Calculated properties

AuCu3-type YSn3 (Pm-3m), (111) surface, 8.0 Å film / LDA / surface energy σ 0.59 J m-2
Cl2KNa (Cmcm, orthorhombic) / PET-MAD-S 1.6 (machine-learned potential) / formation energy -2.01 eV/atom
Bi3SbSe3Te3 (Pm, monoclinic) / PET-OMAD-S+D3(BJ) (machine-learned potential) / bulk modulus B0 44 GPa
bismuth(III) telluride (Bi2Te3) (R-3m, rhombohedral) / HSE06@PBE / computed Eg 0.51 eV; vs experiment: band gap 0.13 eV (rhombohedral tetradymite, earlier experiments)
AgBrCl3Li3(100) slab (I4mm, tetragonal), 12.9 Å thin film / GGA-PBE / computed Eg 2.59 eV
iron sesquisulfide (Fe2S3) (R-3c, rhombohedral) / GGA-PBE / density of electronic states g(E) within roughly 0.4 eV on either side of the Fermi level 0.715 states/eV per atom
zinc germanium nitride (ZnGeN2) (R3m, rhombohedral) / SevenNet-0 (machine-learned potential) / lowest optical-branch frequency at the BZ center (negative for an imaginary mode) 128.2 cm-1
hexagonal sodium bismuthide (P6_3/mmc, hexagonal) / r²SCAN / computed direct band gap 0.304 eV; vs experiment: Na3Bi (6-layer polytype, P63/mmc): band gap 0.07 eV (film, 4 layers, 4.5 K, scanning tunnelling spectroscopy)
diamond cubic silicon(110) slab (Fd-3m, cubic), 13.6 Å layer with hydrogen surface passivation / GGA-PBE / computed direct band gap 0.938 eV; vs experiment: bulk Si (diamond structure, Fd-3m): smallest direct gap 3.35 eV (at Gamma point)
orthorhombic lithium magnesium nitride / GGA-PBEsol / computed Eg 2.30 eV; vs experiment: LiMgN (alloy, Fm-3m): band gap 3.3 eV
MgGe3O4 (Amm2) / PBE0 / computed Eg 2.88 eV
RhRu(100) slab (C2, monoclinic), 9.1 Å thin film / LDA / workfunction 5.12 eV
nickel monosilicide (NiSi) (Pmmn, orthorhombic), (010) surface, 11.4 Å thin film / vdW-DF2 (remark: doubtful: it includes the strain energy of another functional's geometry) / surface energy σ 1.05 J m-2
Na2S3Zn2(010) slab (P2_1/c, monoclinic), 3.5 Å thin film / GGA-PBE / ionisation energy 4.74 eV
InN4ScY2(11-20) slab (R-3m, rhombohedral), 5.0 Å thin film / LDA / surface energy σ 2.59 J m-2
ZrSSe (P63mc) / PBE+D3(BJ) / a-axis length 3.604 Å / lattice constant c 12.23 Å
CoNiSi4(11-20) slab (R-3m, rhombohedral), 5.6 Å thin film / LDA / workfunction 5.10 eV
M'-yttrium tantalate (P2/c, monoclinic), oxygen-site nitrogen (4-fold site), 12.5% N-doped / SCAN / net spin magnetization integrated over the cell 1 μ_B / maximum site-projected spin moment 0.258 μ_B
ScAlN2 (R3m), neutral F interstitial, 28-atom cell / GGA-PBE / net spin magnetization integrated over the cell 1 μ_B / maximum site-projected spin moment 0.057 μ_B
CdCsGdTe3 (Cmcm, orthorhombic), tellurium-site antimony (3-fold site), site fraction 1/18 / GGA-PBEsol / a-axis length 4.459 Å / cell length b 16.85 Å / lattice constant c 11.66 Å / mean dopant–neighbour distance over the 3 closest atoms 2.999 Å / lattice volume change on a per-atom basis -0.380 %
B4SbP3 (P-43m) / GGA-PBEsol (remark: doubtful) / ⟨ε∞⟩ 10.33 / n∞ (orientational average) 3.215
Ge3SiSn2 (P3m1, trigonal) / GGA-PBE / a-axis length 4.216 Å / lattice constant c 21.20 Å
HfN4Zr2 (Imma, orthorhombic) / GGA-PBEsol / mean Zr–neighbor distance (4 nearest neighbors) 2.144 Å
S4Se4SiSn3 (P1, triclinic) / GGA-PBEsol / me* 0.28 m_e